- cubic boron arsenide (F$\bar{4}$3m), (001) biaxial strain, ε = +0.75%: DFT-PBE energy relative to the unstrained cell 1.427 meV/atom, mean in-plane stress, positive in tension 2.155 GPa
- LaPdPb$_2$ (P4/mmm): DFT (LDA) transverse speed of sound in a polycrystal 1.571 km/s, elastic Debye temperature 181.2 K
- TiV$_2$CN$_2$ (P$\bar{6}$m2): DFT-r2SCAN net moment 0.3 μB per atom
- Cu2MoRu (P4/mmm): DFT-PBEsol resistivity times mean free path, ρλ (mean over directions) 7.391 10⁻¹⁶ Ω m², resistivity times mean free path, ρλ (in the basal plane) 5.418 10⁻¹⁶ Ω m², resistivity times mean free path, ρλ (along c) 27.23 10⁻¹⁶ Ω m², Poisson's ratio (Hill average) 0.351, longitudinal speed of sound in a polycrystal 5.692 km/s, transverse speed of sound in a polycrystal 2.724 km/s
- O3-NaScO$_2$: DFT-PBEsol elastic constant C33 177.6 GPa, elastic constant C44 51.65 GPa, Poisson's ratio (Hill average) 0.223, longitudinal speed of sound in a polycrystal 7.713 km/s, transverse speed of sound in a polycrystal 4.603 km/s, elastic Debye temperature 670.2 K
- rutile ruthenium oxide, (001) biaxial strain, ε = -3%: GFN1-xTB (tight binding) volume 10 Å³ per atom [lab value: unstrained RuO2 (P42/mnm): volume = 10.45 Å³/atom (diffraction)]
- bromellite (beryllia), (0001) biaxial strain, ε = -1%: Tersoff (force field) energy relative to the unstrained cell 2.579 meV/atom, mean in-plane stress, positive in tension -5.668 GPa
- zinc(II) selenide, (110) biaxial strain, ε = +1%: Stillinger-Weber (force field) volume 23 Å³ per atom [lab value: unstrained ZnSe (F-43m): volume = 22.55 Å³/atom (diffraction)]
- Hf$_2$Pd (I4/mmm): DFT-r2SCAN volume 19 Å³ per atom [lab value: volume = 19.48 Å³/atom (diffraction)]
- wurtzite aluminium phosphide: DFT-PBE energy of formation -0.6 eV per atom [lab value: AlP (F-43m): formation enthalpy = -166.5 kJ/mol (single crystal, 298 K)]
- KNa$_2$CuO$_2$ (I4mm), under 8 GPa: DFT-r2SCAN lattice constant a 4.409 Å, lattice constant c 8.788 Å, density 3.511 g/cm³, mean distance to the nearest neighbour 2.068 Å, shortest distance from O to its first shell of neighbours 1.762 Å, longest distance from O to its first shell of neighbours 1.763 Å
- L12-ordered CuAu$_3$, with the lattice vectors of LiAu$_3$: PET-OMAD-S (machine-learned potential) longitudinal speed of sound in a polycrystal 3.345 km/s, transverse speed of sound in a polycrystal 1.377 km/s, elastic Debye temperature 184.9 K
- Pb$_2$ZnSe$_2$Te (I4/mmm): PET-MAD-S 1.6 (machine-learned potential) lowest optical phonon at the zone centre (negative if imaginary) -87.43 cm⁻¹
- TiNbCAs (P4/mmm): DFT-PBE energy of formation -0.2 eV per atom
- NiRhAl$_2$ (P4/mmm): DFT-PBEsol elastic Debye temperature 495.3 K
- GeSiC2 (P-4m2), +1% biaxial strain in the (100) plane: HSE06@PBE calculated smallest direct gap 2.594 eV
- rhombohedral yttrium oxyfluoride (R$\bar{3}$m): SevenNet-0 (machine-learned potential) (remark: without LO-TO splitting) top optical phonon 453 cm⁻¹
- YScGaN$_3$ (P3m1), (0001) biaxial strain, ε = -0.75%: DFT-PBEsol longitudinal speed of sound in a polycrystal 7.378 km/s, transverse speed of sound in a polycrystal 3.860 km/s, elastic Debye temperature 570.3 K
- zinc-blende GaAs (F-43m): PBE0 calculated smallest direct gap 1.931 eV [lab value: band gap = 1.42 eV (300 K, bulk)]
- CrB-type NbB (Cmcm): DFT-PBEsol resistivity at 300 K 9 μΩ cm [lab value: resistivity = 65 μΩ cm (approximate)]
- GaBP$_2$ (P3m1), (0001) biaxial strain, ε = +1%: MS2 volume 16 Å³ per atom
- tetragonal AGS: DFT-PBEsol mean electron mass 0.13 electron masses
- B2 TiRu (Pm-3m): DFT-r2SCAN (remark: without LO-TO splitting) top optical phonon 228 cm⁻¹
- Al3PAs2 (P3m1), -2% biaxial strain in the (10-10) plane: DFT-PBEsol lowest optical phonon at the zone centre (negative if imaginary) 60.18 cm⁻¹, mean lattice thermal conductivity at 300 K 44.92 W/(m K), lattice thermal conductivity across the c axis at 300 K 49.60 W/(m K), lattice thermal conductivity along the c axis at 300 K 35.58 W/(m K), mean lattice thermal conductivity at 300 K with a single isotope of each element 44.92 W/(m K)